Calculations on hexagonal NiWP2 (P63/mmc) with PBEsol yield an atomic volume of 13 A^3/atom. Calculations on orthorhombic CrSiO3 (Pmma) (lattice fixed to that of ZnSiO3) with PBEsol+DMFT yield a computed energy band gap of 3.2 eV. Calculations on orthorhombic ScCoSiC (Pmc21) with r2SCAN+rVV10 yield an atomic volume of 13 A^3/atom. With PET-MAD-S 1.6 (machine-learned potential), we obtain for orthorhombic Y3Rh2ZnAu2 (Ama2) an atomic volume of 21 A^3/atom. Calculations on orthorhombic Zr2Ti4GeAs2 (Amm2) with r²SCAN yield a longest Ge–X distance (X = first-shell neighbor) of 3.069 Å. With r2SCAN+D3(BJ), we obtain for ZrS3 (Cmcm) (+1.5% uniaxial strain along [001]) an electron effective mass m* of 0.83 m_0. With r2SCAN+SOC, we obtain for trigonal CdLaAu2Zn2 (P-3m1) (under uniaxial strain of +2.25% in the [11-20] direction) a density of states within about 0.2 eV of the Fermi energy of 0.515 states/eV per atom. Calculations on PtPd2Ge4 (R-3m) with HSE06 yield an enthalpy of formation of -0.4 eV atom⁻¹. With PBEsol, we obtain for orthorhombic MnFe11Pt2Pd2 (Amm2) (ε_biax = -1.6% in the (100) plane) a lattice constant a of 3.890 Å, a length of lattice vector b of 14.68 Å, a length of lattice vector c of 6.917 Å, a density ρ of 10.70 g/cm3, a mean nearest-neighbour (NN) spacing of 2.499 Å and a shortest bond length from Pd to its first coordination sphere of 2.512 Å. With r²SCAN, we obtain for hexagonal gallium arsenide (GaAs) (P63/mmc) an atomic volume of 19 A^3/atom. When GaAs (F-43m) is measured, the volume is 22.59 Å³/atom (diffraction). Calculations on tetragonal MoPt4 (I4/mmm) with PBEsol yield an enthalpy of formation of -0.2 eV atom⁻¹. With EV93, we obtain for monoclinic C4O2Se4 (P21/c) a computed direct band gap of 2.781 eV.